Computed values

Within hybrid DFT (HSE06), B3PAsSb (P3m1) is found to have a theoretical smallest direct gap of 2.205 eV and a hole mass (harmonic mean over directions) of 0.243 m_e.
Within PET-MAD-S 1.6 (machine-learned potential), In2GaAlAs4 (I-4) is found to have a formation energy of -0.45 eV/atom.
Within PET-MAD-S 1.6 (machine-learned potential), RaGaO6I (P312) is found to have a volume of 15.4 Å³/atom.
Al2BiSbO8 (Cmmm) was studied in DFT (r2SCAN), where its lowest optical phonon at the zone centre (negative if imaginary) equals 105.6 cm⁻¹.
TaMo5 (C2/m) was studied in WC, where its density of states within about 0.2 eV of the Fermi level equals 0.511 states/eV per atom.
Ba8NiPt3 (R-3m) was studied in DFT (PBEsol), where its theoretical band gap equals 0.00 eV.
BaGe2F6 (Immm) was studied in DFT (r2SCAN), where its density equals 4.342 g/cm³, its mean distance to the nearest neighbour equals 2.175 Å, its lattice constant a equals 4.348 Å, its lattice constant b equals 5.624 Å, its lattice constant c equals 12.41 Å and its mean distance from the Ge site to its 8 nearest neighbours equals 2.493 Å.
Within rigid-ion Morse (force field), BaZnO2 (P3121) (-3.6% uniaxial strain along [0001]) is found to have a volume of 16.8 Å³/atom. Measurements on unstrained BaZnO2 (P3121) find a volume of 16.84 Å³/atom (diffraction).
Within DFT (r2SCAN), MgCdSn2P4 (I-4) is found to have a mean electron effective mass of 0.12 m_e.
SrMgAl (P4/nmm) was studied in hybrid DFT (HSE06), where its elastic constant C33 equals 33.83 GPa, its elastic constant C44 equals 21.42 GPa, its Poisson's ratio (Hill average) equals 0.302, its longitudinal speed of sound in a polycrystal equals 4.469 km/s, its transverse speed of sound in a polycrystal equals 2.382 km/s and its elastic Debye temperature equals 255.9 K.
Zr2Ir (I4/mcm) was studied in GAM, where its density of states within about 0.2 eV of the Fermi level equals 1.474 states/eV per atom.
Within BEEF-vdW, AgHg2InSe2S2 (Fmm2) (remark: doubtful: the gap is so narrow that the bands may be crossed or inverted) is found to have a theoretical band gap of 0.03 eV.
Within r2SCAN+SOC, Tl2ZnGeS4 (I-42m) (on the lattice of Tl2CdGeS4) is found to have a theoretical band gap of 1.04 eV.
YAuSi (P-62m) was studied in DFT (PBEsol), where its density equals 9.150 g/cm³, its mean distance to the nearest neighbour equals 2.704 Å, its lattice constant a equals 6.910 Å, its lattice constant c equals 4.133 Å and its mean distance from the Au site to its 12 nearest neighbours equals 2.998 Å.
Within DFT (PBEsol), anatase (TiO2) (+3% [001]/[100] shear strain) (remark: doubtful: the differences between the cells may be largely numerical noise or rounding) is found to have a static dielectric constant of 50.4. In the lab, unstrained TiO2 (anatase, I41/amd) shows a static permittivity of 31 (298 K, at 1 MHz).
Ca2In3GaTe8 (Pm) ((010) in-plane biaxial strain of +3.6%) was studied in HSEsol, where its theoretical smallest direct gap equals 1.725 eV, its energy relative to the unstrained cell equals 16.65 meV/atom and its mean in-plane stress, positive in tension equals 2.126 GPa.
AgAuN4Te2 (P-1) (under uniaxial strain of +0.75% in the [010] direction) was studied in r2SCAN+D3(BJ), where its theoretical smallest direct gap equals 1.007 eV.
Within PBEsol+DMFT, SrRhIrGe2 (I-4m2) is found to have a largest lasting moment of a d shell in the paramagnet of 0.000 μB, a largest instantaneous moment of a d shell of 1.150 μB and a mass enhancement of the quasiparticles of 1.022.
Within DFT (PBEsol), Zn2STe (R3m) is found to have a lowest optical phonon at the zone centre (negative if imaginary) of 35.05 cm⁻¹.
Co2Pt8ZnCd (I4/mmm) (pressure: 5 GPa) was studied in MVS, where its density of states within about 0.4 eV of the Fermi level equals 0.631 states/eV per atom, its spin polarisation near the Fermi level equals -47.02 % and its largest spin moment on one atom equals 2.242 μB.
Sc5AlSb6 (R3) was studied in hybrid DFT (HSE06), where its theoretical band gap equals 0.00 eV.
VAu (Cmmm) was studied in PET-OMAD-S (machine-learned potential), where its volume equals 14.9 Å³/atom.
SrLiO2 (P4/mmm) (on the lattice of SrAgO2) was studied in HSEsol+SOC, where its density of states within about 0.2 eV of the Fermi level equals 0.799 states/eV per atom and its mean Fermi velocity equals 2.571 10⁵ m/s.
Nb2N (P42/mnm) was studied in DFT (r2SCAN), where its density of states within about 0.2 eV of the Fermi level equals 0.701 states/eV per atom.